crystal & space group & system & method & result & experiment \\
\hline
Ta2Nb2C3Si & R3m & -0.75% uniaxial strain along [0001] & LDA & average DOS within approximately ±0.2 eV of the Fermi level 0.534 states/eV per atom; total energy per atom referenced to zero strain 0.611 meV atom⁻¹; σ$_{uniaxial}$ (tensile > 0) -2.077 GPa & - \\
orthorhombic Fe$_{4}$CoPdNi$_{2}$ & Amm2, No. 38 & (001) biaxial strain, ε = +4.5% & PBEsol & average DOS within approximately ±0.2 eV of the Fermi level 1.000 states/eV per atom; spin polarization around the Fermi energy -70.91 %; maximum spin magnetic moment on a single atom 2.774 Bohr magnetons; total energy per atom referenced to zero strain 43.00 meV atom⁻¹; mean biaxial stress (tension positive) 11.89 GPa & - \\
C14 TiMn$_{2}$ & - & - & SevenNet-l3i5 (machine-learned potential) & volume 12.7 A^3/atom & volume 13.38 Å³/atom (diffraction) \\
monoclinic HfZrCl$_{8}$ & P2, No. 3 & - & HSE06 & calculated energy gap 4.84 eV & - \\
hexagonal Zr$_{3}$Cu$_{4}$Ge$_{2}$ & P$\bar{6}$2m, No. 189 & - & PET-MAD-S 1.6 (machine-learned potential) & volume 15.8 A^3/atom & - \\
SbAlPAs & Pmn21 & - & PET-OMat-S (machine-learned potential) & E$_{f}$ -0.08 eV atom⁻¹ & - \\
tetragonal Ba$_{4}$Hf$_{3}$ZrO$_{10}$S$_{2}$ & P4mm, No. 99 & (001) biaxial strain, ε = +1% & PBE & electron effective mass m* 0.54 m₀ & - \\
CoCu2Al & Immm & -0.75% biaxial strain in the (001) plane & PET-OMat-S (machine-learned potential) & volume 11.8 A^3/atom & - \\